Computed values

1. CaBe2N2 (I4/mcm, tetragonal): GGA-PBE mean atomic volume 10.7 Å³ per atom; vs measured: volume 10.64 Å³/atom (diffraction)
2. YCo6 (I4/mmm): r2SCAN meta-GGA mean atomic volume 12.9 Å³ per atom